Task: estimate the r²SCAN result for HoPtGe (space group Pnma).
Answer: volume 19.0 Å³/atom

Q: What does r²SCAN give for Mn2InW3Se8 (space group Cm)?
A: The volume is 22.1 Å³/atom.

Task: estimate the r²SCAN result for Cu2ZnSiSe3S (space group Cm).
Answer: volume 20.3 Å³/atom

Q: What does r2SCAN+rVV10 give for CaZrV2O8 (space group I-4m2)?
A: The volume is 12.5 Å³/atom.

Q: What does r²SCAN give for Co2Mn3O8 (space group Pmn21)?
A: The volume is 9.9 Å³/atom.
In experiments on it, the volume is 10.16 Å³/atom (diffraction).

Q: What does r2SCAN0 give for Ba3Y2O6 (space group I4/mmm)?
A: The volume is 18.4 Å³/atom.

Task: estimate the r²SCAN result for actinium oxide (Ac2O3) (space group P-3m1).
Answer: volume 18.3 Å³/atom
Experimentally, it has a volume of 18.16 Å³/atom (diffraction).

Q: What does r2SCAN+rVV10 give for Sc7V9O24 (space group P1)?
A: The volume is 10.9 Å³/atom.